We ran r2SCAN meta-GGA on HfV$_{26}$ [No. 229] and found that its volume is 14.0 Å³ per atom.
We ran r2SCAN+rVV10 on Mn3In2Cl8 [R-3m] and found that its volume is 26.9 Å³ per atom.
We ran r2SCAN meta-GGA on TiF$_2$ [No. 62] and found that its volume is 13.9 Å³ per atom. In experiments on TiF2 (Fm-3m), the volume is 11.42 Å³/atom (diffraction).
We ran r2SCAN meta-GGA on Hf2Nb3CuSi3 [Pnma] and found that its volume is 16.5 Å³ per atom.
We ran r2SCAN meta-GGA on Li$_7$Zr$_{16}$N$_{24}$ [No. 47] and found that its volume is 12.0 Å³ per atom.
When CaGd$_2$Al$_4$SiO$_{12}$ [No. 142] is calculated with r2SCAN meta-GGA, the volume is 10.9 Å³ per atom.
We ran r2SCAN meta-GGA on Zr$_3$Nb$_2$MnGe$_3$ [No. 71] and found that its volume is 18.2 Å³ per atom.
We ran r2SCAN+rVV10 on Mg$_2$ScSbN$_4$ [No. 13] and found that its volume is 10.9 Å³ per atom.
When tetragonal PrRu2Si2 [P4/nmm, no. 129] is calculated with r2SCAN meta-GGA, the volume is 17.4 Å³ per atom.
When V$_2$O$_5$ [No. 9] is calculated with r2SCAN meta-GGA, the volume is 13.5 Å³ per atom. Measurements on V2O5 (Pmmn) find a volume of 12.91 Å³/atom (diffraction).
When VO$_2$F [No. 14] is calculated with r2SCAN+rVV10, the volume is 12.6 Å³ per atom.
When Sc$_4$Pt$_7$As$_6$ [No. 229] is calculated with r2SCAN meta-GGA, the volume is 17.1 Å³ per atom.